Calculated properties

| Compound | Symmetry | Case | measured | Theory | Volume [Å³ per atom] |
|---|---|---|---|---|---|
| GaAl2InN4 | I-42m | - | - | PET-MAD-S 1.6 (machine-learned potential) | 11.8 |
| alpha-quartz silicon dioxide | - | +1% biaxial strain in the (0001) plane | unstrained SiO2 (P3221): volume = 12.56 Å³/atom (298 K, diffraction) | PET-OMat-S (machine-learned potential) | 13.5 |
| Zn2HgSeTe2 | I-4m2 | - | - | Stillinger-Weber (force field) | 28.0 |
| ilmenite-type zinc metatitanate | - | - | - | optB88-vdW | 10.6 |
| alpha′-Ag3In | Pm-3m | - | volume = 17.79 Å³/atom (diffraction) | r2SCAN | 18.3 |
| ordered Mg0.5Zn0.5O | R-3m | +0.8% uniaxial strain along [1-100] | - | LDA | 9.2 |
| rock-salt titanium monoboride | - | - | TiB (Pnma): volume = 10.67 Å³/atom (diffraction) | LDA | 11.1 |
| rock-salt scandium monoarsenide | - | +2.4% biaxial strain in the (001) plane | unstrained ScAs (Fm-3m): volume = 20.39 Å³/atom (diffraction) | PBE | 21.5 |